{"formula": "La-substituted polar orthorhombic Hf₀.₅Zr₀.₅O₂ with La on 6.25% of cation sites and 1.56% of the O sites vacant to compensate it", "case": "clamped to the polar phase's (111) plane at -2% biaxial strain, in its own lowest orientation, one quasi-random Hf15Zr15La2O63 cell", "xc": "r²SCAN+rVV10", "remark": "not checked against measurements", "calculated E_gap (counting any defect levels) [eV]": 4.0}
{"formula": "single V atom on freestanding 1H-MoS₂ monolayer with two adjacent S column vacancies (four S atoms missing)", "case": "where it lands, in a periodic sheet of 77 atoms", "xc": "r²SCAN+rVV10", "HOMO level, with the atom-side vacuum level as zero [eV]": -5.38, "LUMO energy referenced to vacuum at the atom-bearing face [eV]": -4.87}
{"formula": "B₂H₆ adsorbed on the chlorine-terminated Si₀.₅Ge₀.₅(100) surface with a (2×1) dimer reconstruction and a single Cl on each dimer atom", "case": "coverage 0.82 per nm², intact", "xc": "r²SCAN+rVV10", "remark": "one random arrangement of the alloy", "net Bader charge of the adsorbate [e]": -0.01, "adsorption-induced vacuum level shift [eV]": 0.01}
{"formula": "gaseous bis(cyclopentadienyl)dimethylhafnium (HfCp2Me2)", "case": "Hf atom (bonded to 12 C), isolated molecule", "xc": "PBEsol ΔSCF on r²SCAN+rVV10 geometries", "remark": "its lab check passed, but lacked some of these elements; less sure for a transition metal in a compound", "Hf 4f7/2 BE shift from Hf with 4 bonded Cl neighbors in HfCl₄ vapor [eV]": -3.10}
{"formula": "initially unpassivated, dimerized germanium (100) in the buckled p(2×2) structure, after taking up 1.6 HBr per nm² by adsorption", "case": "removal of one surface atom as GeBr(g), 1.28 nm² cell", "xc": "r²SCAN+rVV10", "remark": "not checked against measurements; an upper bound", "ΔE_removal at the most favorable site found, with any ligands drawn from the surface [eV]": 4.62}
{"formula": "H impurity at the Sigma 11 (113) symmetric tilt boundary about [1-10] in fcc Al", "case": "most stable interstitial site, one solute atom per 0.93 nm²", "xc": "r2SCAN", "remark": "this method missed its lab check", "energy of the segregated solute minus that of the solute on an interstitial site in bulk Al [eV]": -0.24}
{"formula": "amorphous In-Ga-Zn oxide (In:Ga:Zn = 2:2:1)", "case": "O atom (bonded to 2 In and 1 Ga; to 2 In and 2 Ga without the defect; 2.96 Å from the defect) at interstitial H (charge +1; as a hydroxyl; nearest metals In at 2.4 Å, In at 2.6 Å, Ga at 2.7 Å, In at 3.1 Å and In at 3.3 Å)", "xc": "HSE06 on r²SCAN geometries", "remark": "such values missed their lab check; a learned potential made the glass; includes a lasting rearrangement of the glass", "oxygen-17 quadrupolar coupling C_Q [MHz]": -4.54}
{"formula": "Langmuir–Hinshelwood step N₂H₄* + Cl* → NH₂NH* + HCl* on the (111) surface of Rh precovered with 6.0 Cl per nm²", "case": "1.01 nm² cell", "xc": "RPBE//rev-vdW-DF2", "remark": "not checked against measurements", "reaction energy with each species adsorbed separately [eV]": 0.79}
{"formula": "a-Al₂O₃ (7.2 OH/nm²)", "case": "O atom (bonded to C, and to Al of the surface) of intact adsorbed tBuCOOH, coverage 0.90 per nm²", "xc": "r²SCAN ΔSCF on r²SCAN+rVV10 geometries", "remark": "not checked against measurements; one small patch, and a learned potential made the glass; the surface is metastable, as it has a lower form", "core-level O 1s binding-energy shift (relative to O bonded to C in gaseous tBuCOOH) [eV]": 0.47, "initial-state part of the O 1s shift (relative to O bonded to C in gaseous tBuCOOH) [eV]": 1.54, "final-state (screening) part of the O 1s shift (relative to O bonded to C in gaseous tBuCOOH) [eV]": -1.07}
{"formula": "gas-phase reaction InMeCl2 → InMeCl + Cl", "xc": "ωB97M-V//PBE0-D3(BJ)", "remark": "not checked against measurements", "enthalpy of bond dissociation at 298 K [kJ/mol]": 388.6, "Gibbs energy change on reaction at 298 K and 1 bar [kJ/mol]": 346, "Gibbs energy change on reaction at 500 K and 1 bar [kJ/mol]": 317, "Gibbs energy change on reaction at 700 K and 1 bar [kJ/mol]": 287}
{"formula": "rutile-structured TiO₂ with Ti-site Zr substitution (1 in 8 f.u.)", "case": "(110) film at -2% biaxial strain, space group Imm2, the ideal rutile cell's axes a ≤ b, single domain at 0 K and fixed strain", "xc": "r²SCAN+rVV10 with PBEsol's Born charges and ε∞", "remark": "this method missed its lab check; for one orientation of the dopants; undoped rutile TiO2 comes out much too soft", "lowest principal static dielectric constant": 83.7, "intermediate principal static relative permittivity": 102, "largest principal component of the total (electronic + ionic) static dielectric tensor": 146}
{"formula": "reaction Mo(N(CH3)2)4(g) + 2/3 Si3H8(g) → MoSi2(s) + 4 CH3NCH2(g) + 14/3 H2(g)", "xc": "r²SCAN+rVV10//rev-vdW-DF2", "remark": "this method missed its lab check, putting depositions too far uphill", "ZPE-uncorrected reaction energy (electronic energies only) [eV]": 1.76, "ΔG at 200 °C with each gas at 1 bar [eV]": -3.34, "ΔG at 300 °C with each gas at 1 bar [eV]": -4.24, "ΔG at 400 °C with each gas at 1 bar [eV]": -5.15}
{"formula": "H at the Σ11 (113)[1-10] symmetric tilt grain boundary in bcc Mo", "case": "one solute atom per 0.99 nm²", "xc": "r2SCAN", "remark": "only its sign was checked against measurements", "change in Griffith work of interfacial separation per solute atom (Rice-Wang, negative if embrittling), solute at the energetically preferred site on either fracture surface [eV]": -0.67, "change in work of separation per unit area (solute at its most stable site on either fracture surface) [J m⁻²]": -0.11}
{"formula": "C15 ZrMo₂", "xc": "r2SCAN", "a [Å]": 7.5942, "experiment": "a = 7.58 Å"}
{"formula": "amorphous oxide with a metal composition of In:Ga:Zn = 3:1:2", "case": "Zn atom (bonded to 4 O; 3.67 Å from the defect) at an O vacancy holding one H (charge +1; as H on metal; the missing O was bonded to 3 In; nearest metals In at 2.1 Å, In at 2.2 Å, In at 2.6 Å, Zn at 3.3 Å and Zn at 3.5 Å)", "xc": "r2SCAN", "remark": "such values missed their lab check; a learned potential made the glass", "C_Q(⁶⁷Zn) [MHz]": -21.1, "EFG tensor asymmetry": 0.74}
{"formula": "Sc4Ir7Si6", "sg": "Im-3m", "case": "r2SCAN structure", "xc": "PBEsol + Boltzmann transport with a constant relaxation time", "remark": "the same calculation in r2SCAN missed its lab check on Hall coefficients for a constant mean free path; the mean Hall coefficient's sign depends on the scattering that is assumed", "ordinary RH (295 K, B → 0) [×10⁻¹⁰ m³/C]": -0.780}
{"formula": "Ru", "sg": "P63/mmc", "case": "Al-H pair (Al on Ru's site and interstitial H), 96-site supercell, 3.54 Å apart, sharing 2 host neighbours, H beside 6 Ru", "xc": "r2SCAN", "change in relaxation volume upon pair formation [Å³]": -0.1, "largest shift in position of any host atom [Å]": 0.04, "Bader charge on Al [e]": 2.00, "closest Al-Ru contact [Å]": 2.66, "off-centre shift of aluminum relative to its lattice site [Å]": 0.00, "Bader charge on H [e]": -0.20}
{"formula": "W (110), bare", "case": "reaction Hf(MeCp)2Me(OMe) → Hf(MeCp)2(OMe)* + Me* (Hf(MeCp)2Me(OMe) = methoxo(methyl)bis(methylcyclopentadienyl)hafnium) at a full inhibitor layer of acetylacetone (enol) (bound by Hacac → C5H7O2* + ½ H2; 2.7 per nm²), less one molecule per cell,, 1.48 nm² cell", "xc": "optB88-vdW//r²SCAN+rVV10", "remark": "not checked against measurements", "ΔEr for forming the adsorbed products from the non-interacting reactants [eV]": -0.22}
{"formula": "bare (111)-oriented platinum surface", "case": "ordered monolayer of the thiol C11H24S (R-SH → RS* + ½ H2, R = undecyl), 4.28 molecules per nm², 2 per cell", "xc": "rev-vdW-DF2", "number of gauche defects in the chains [per cell]": 0, "average number of bonds to the surface [per molecule]": 2.5, "bond length ⟨r(S_mol–Pt_surf)⟩ [Å]": 2.43}
{"formula": "amorphous oxide with a metal composition of In:Ga:Zn = 2:1:2", "case": "O atom (bonded to 2 In and 2 Zn; 2.99 Å from the defect) at an O vacancy holding one H (charge +1; as H on metal; the missing O was bonded to 1 In, 1 Ga and 1 Zn; nearest metals Ga at 1.8 Å, Zn at 1.9 Å, In at 2.2 Å, In at 3.5 Å and Ga at 3.5 Å)", "xc": "HSE06 on r²SCAN geometries", "remark": "such values missed their lab check; a learned potential made the glass", "oxygen-17 quadrupolar coupling C_Q [MHz]": 3.76}
{"formula": "InP (indium monophosphide)", "case": "Sb(P) center, neutral, 1e20 defects/cm³", "xc": "r²SCAN + T-matrix and Boltzmann transport", "remark": "this method missed its lab check", "lattice thermal conductivity at 300 K with a boundary scattering length of 20 nm [W/(m K)]": 4.09, "lattice thermal conductivity at 300 K with a boundary scattering length of 100 nm [W/(m K)]": 9.20, "lattice thermal conductivity at 300 K with a boundary scattering length of 1000 nm [W/(m K)]": 17.7}
{"formula": "AlMe2Cl adsorbed on amorphous SiO2 with 2.1 OSiMe3 and 2.1 OH per nm²", "case": "coverage 0.69 per nm², intact", "xc": "ωB97M-V//r²SCAN+rVV10", "remark": "not checked against measurements; distant slab atoms move, so it may depend on the cell's size; one small patch, and a learned potential made the glass; the surface is metastable, as it has a lower form", "adsorption energy relative to ½ [AlMe2Cl]2 [eV]": -0.71}
{"formula": "Ag2/Cu(111)", "case": "lowest flat-lying form", "xc": "r²SCAN+rVV10", "minimum intra-cluster Ag-Ag bond length [Å]": 2.82, "shortest adsorbate–Cu(surface) distance [Å]": 2.55, "Bader charge transfer from the cluster to the support (positive when the cluster loses electrons) [e]": 0.01, "net Hirshfeld spin moment of the cluster [μB]": 0.0, "cluster–support adhesion energy, E_adh (gas-phase cluster fixed in the adsorbed geometry as reference, positive for binding) [eV]": 4.00}
{"formula": "HfVP", "sg": "Pnma", "case": "r2SCAN structure, axes b < a < c", "xc": "PBEsol", "ρλ along the a axis at constant λ [×10⁻¹⁶ Ω m²]": 17.4, "(ρ₀λ)_b, constant mean free path [×10⁻¹⁶ Ω m²]": 23.6, "product of bulk resistivity and electron mean free path for current along c, with constant mean free path [×10⁻¹⁶ Ω m²]": 18.8, "resistivity × mean free path (constant MFP, based on direction-averaged conductivity) [×10⁻¹⁶ Ω m²]": 19.6}